- SnAgCsF6 [P312]: r2SCAN + SOC r2SCAN gap with the coupling 3.05 eV
- Cu3CaLi4F12 [Im-3]: r2SCAN+U energy of formation -2.75 eV per atom
- Zr6BBi2 [P-62m]: DFT-r2SCAN shear modulus 64.5 GPa, Young's modulus 163 GPa, Poisson ratio 0.26, density 8.40 g/cm³, hydrostatic bulk modulus 114 GPa, universal anisotropy index 0.18
- Ru2EuGe2 [I4/mmm]: DFT-r2SCAN reflectance (450 nm) 41 %, reflectance (550 nm) 44 %, reflectance (633 nm) 44 %, reflectance (650 nm) 44 %
- Rh2B [Pnnm]: DFT-r2SCAN volume 11.9 Å³ per atom
- Sr2ZnBiAs [P21/m]: r2SCAN+rVV10 electron mass (along b) 0.32 m_e, electron mass (at 6° from the normal to the bc plane) 0.47 m_e, electron mass (at 6° from c) 0.95 m_e
- TaRuZnO6 [P4_2nm]: DFT-r2SCAN nearest neighbours (Ru–O) 1.94 Å, nearest neighbours (Ta–O) 1.96 Å, nearest neighbours (Zn–O) 2.06 Å
- Pt2Ba [P6/mmm]: DFT-r2SCAN volume 25.9 Å³ per atom
- GaCu4Zr [F-43m]: DFT-r2SCAN electrons per atom (filled shells, Ga 4p) 2.8, band centre from the Fermi level (filled shells, Ga 4p) -3.75 eV
- PaSr2Cs3Se6 [C2/m]: DFT-HSE06 calculated least direct gap 2.99 eV, calculated band gap with spin-orbit coupling 2.82 eV, calculated least direct gap with spin-orbit coupling 2.85 eV
- Pd3Y [I4/mmm]: DFT-r2SCAN volume 17.3 Å³ per atom [observed: Pd3Y (Pm-3m): volume 16.74 Å³/atom (diffraction)]
- MgCs2Se2 [Ibam]: r2SCAN+rVV10 hole mass (along b) 1.2 m_e, hole mass (along c) 1.3 m_e, hole mass (along a) 2.8 m_e